Simulation summary

orthorhombic Ga2Ru [Fddd], +1% biaxial strain in the (100) plane; SCAN; calculated band gap 0.20 eV [expt.: unstrained Ga2Ru (Fddd): band gap = 0.36 eV (polycrystal, 95% dense, Arrhenius fit of resistivity above 500 K)]
tetragonal CaO [P42/mnm]; PBEsol; lowest optical phonon at the zone centre (negative if imaginary) 71.72 cm⁻¹